First-principles data

According to r2SCAN+rVV10, NiPtIr12 (P-1) has a density of states within about 0.4 eV of the Fermi energy of 1.020 states/eV per atom.
According to DFT (r2SCAN), Gd2Co2B3C (P1) (at 6 GPa) has a density of states within about 0.2 eV of the Fermi energy of 0.410 states/eV per atom, a spin polarisation near the Fermi level of 19.29 % and a largest on-site spin moment of 7.019 μ_B.
According to r2SCAN+rVV10, TiNbC2 (P4/mmm) has a density of states within about 0.2 eV of the Fermi energy of 0.304 states/eV per atom and a Fermi velocity averaged over the Fermi surface of 6.785 10⁵ m/s.
At the DFT (PBEsol) level, Ru3Rh2Co7 (P3m1) shows a cell volume per atom of 11.8 Å³/atom.
According to PET-OMat-S (machine-learned potential), ZrAgGa (P6_3/mmc) has a bulk modulus B of 103 GPa.
At the DFT (PBEsol) level, GdCoIn5 (P4/mmm) shows a cell volume per atom of 21.6 Å³/atom.
At the PET-OMat-S (machine-learned potential) level, NbCo2 (I4_1/amd) shows an E_form of -0.12 eV atom⁻¹. When NbCo2 (Fd-3m) is measured, the formation enthalpy is -13.7 kcal/mol (298 K).
According to SevenNet-0 (machine-learned potential), LaNiO3 (R-3c) has a cell volume per atom of 11.7 Å³/atom. Measurements on LaNiO3 (R-3c) find a volume of 11.25 Å³/atom (diffraction).
At the vdW-DF3-opt1 level, TaRh (P4/nmm) (remark: without LO-TO splitting) shows a maximum zone-center phonon frequency (no LO-TO splitting) of 199 cm^-1.
At the DFT (PBEsol) level, PdCo3 (P63/mmc) (spins parallel) shows a cell length a of 5.130 Å, a unit cell dimension c of 4.072 Å, a density of 10.14 g/cm3 and a mean nearest-neighbour (NN) spacing of 2.461 Å.
At the hybrid DFT (HSE06) level, MgIr2Ga2 (P4/mbm) shows a calculated bandgap of 0.00 eV.
At the hybrid DFT (HSE06) level, Sr2CdO3 (I4/mmm) shows an E_form of -2.20 eV atom⁻¹.
According to BLYP, Pt2Cu7 (P-31m) has a density of states within about 0.2 eV of the Fermi energy of 0.400 states/eV per atom.
According to DFT (r2SCAN), Hf2Pt3Ni3 (Pmmm) has a calculated bandgap of 0.00 eV.
According to rigid-ion Morse (force field), MgZnO2 (C2/m) (-1.5% biaxial strain in the (001) plane) has a strain-induced change in total energy of 4.950 meV per atom and an average in-plane stress (tensile positive) of -5.841 GPa.
According to r2SCAN+rVV10, ZrHf3Se8 (R-3m) has an E_form of -1.55 eV atom⁻¹.
According to DFT (PBEsol), Na3Cu3P2S8 (P1) has a cell volume per atom of 19.8 Å³/atom.
At the hybrid DFT (HSE06) level, InCr4NiSe8 (F-43m) (+2.25% uniaxial strain along [001]) (remark: doubtful: the run may have ended in a false, metastable or unconverged electronic or spin state) shows a calculated bandgap of 0.00 eV.
According to OFR2, AgAu4PdSn2 (Pm) (Pm order with 67% unlike pairs) has a calculated bandgap of 0.00 eV.
At the DFT (r2SCAN) level, MgCd5ZnTe7 (R3m) shows a me* of 0.11 mₑ.
At the WC level, TiRuIr2Si5 (P3m1) (on the lattice of TiRuNi2Si5) shows a density of states within about 0.2 eV of the Fermi energy of 0.499 states/eV per atom.
According to DFT (PBEsol), Au2AgSn4 (R-3m) has an E_form of -0.14 eV atom⁻¹.
According to PBEsol+SOC, hcp Co (P63/mmc) (spins parallel) has a magnetic moment per atom of 1.52 μB/atom. In the lab, Co (P63/mmc) shows a saturation moment per atom of 1.72 μB (bulk).
At the HSE06+D3(BJ) level, C6H14N2Te10 (P-1) shows a me* of 0.45 mₑ.
At the DFT (r2SCAN) level, Sr2In6Ge (P-3m1) shows a density of 6.252 g/cm3, a mean nearest-neighbour (NN) spacing of 3.057 Å, a cell length a of 6.684 Å, a unit cell dimension c of 6.431 Å and an average Ge-site bond length (6 nearest neighbors) of 2.923 Å.
At the DFT (r2SCAN) level, HgBe4S3Se2 (Imm2) shows an orientationally averaged effective hole mass (harmonic average) of 0.510 mₑ.
At the HSE06+D3 level, C7H4Cl2O (P2_1) shows a minimum distance from H to its nearest neighbors of 1.081 Å and a maximum first-shell H–neighbour separation r_max of 1.105 Å.
According to DFT (LDA), CoAl2SO8 (Cmmm) has a density of states within about 0.4 eV of the Fermi energy of 0.280 states/eV per atom, a spin polarisation near the Fermi level of -47.36 % and a largest on-site spin moment of 0.638 μ_B.
At the HSE12s level, Ta5C3Sb2 (R-3m) shows a calculated bandgap of 0.00 eV.
According to hybrid DFT (HSE06), TeO2 (Ima2) (+1.5% shear strain between [001] and [100]) has a calculated bandgap of 3.90 eV. Experimentally, unstrained TeO2 (amorphous) has an optical gap of 3.79 eV (bulk glass).
At the CHGNet 0.3.0 (machine-learned potential) level, BiNiO3 (R3m) shows a cell volume per atom of 12.3 Å³/atom.
According to DFT (PBEsol), Ti3HfMn4 (Fmmm) has a cell volume per atom of 13.5 Å³/atom.